Benchmark for C10H8BrNO2 (P-1)

### Volume
| source | value | notes |
|---|---|---|
| r2SCAN+rVV10 | 10.33 Å³/atom | calculated |
| expt. | 10.94 Å³/atom | diffraction |